Calculated properties

ordered Sn0.75Si0.25Se2 (C2/m) was studied in PET-MAD-S 1.6 (machine-learned potential), where its VRH shear modulus G equals 20.43 GPa and its VRH Young's modulus equals 53.41 GPa.

Experiment gives unstrained GaAs (zinc blende, F-43m) an electron mass of 0.067 m_e (0 K). Within GGA-PBE, GaAs (gallium arsenide) (+3% shear, axes [110] and [001]) is found to have a conduction-band effective mass of 0.03 m0.

Mo (Im-3m) (at 6 GPa) was studied in LDA, where its N(E) within ~0.2 eV of E_F equals 0.616 states/eV per atom and its mean Fermi speed equals 8.206 10⁵ m/s.

Within r2SCAN+rVV10, FeBN2 (P-6m2) is found to have a N(E) within ~0.2 eV of E_F of 0.385 states/eV per atom and a mean Fermi speed of 3.498 10⁵ m/s.

MnFePdNi (P4mm) was studied in GGA-PBE, where its N(E) within ~0.2 eV of E_F equals 0.668 states/eV per atom, its mean Fermi speed equals 3.684 10⁵ m/s, its spin polarisation near the Fermi level equals -52.14 % and its max. atomic spin moment m_s equals 3.475 Bohr magnetons.

Hf2SnGeO8 (Immm) (-2.4% uniaxial strain parallel to [100]) was studied in SevenNet-l3i5+D3(BJ) (machine-learned potential), where its E(ε) − E(0) equals 7.222 meV/atom and its σ_uniaxial (tensile > 0) equals -8.249 GPa.

As measured, unstrained ZnGeP2 (I-42d) has a volume of 20.05 Å³/atom (diffraction). Within GGA-PBEsol, chalcopyrite zinc germanium phosphide (+1% uniaxial strain parallel to [001]) is found to have a mean atomic volume of 20 Å³/atom.

CaIn2Se4 (Aem2) was studied in GGA-PBEsol, where its mean atomic volume equals 28 Å³/atom.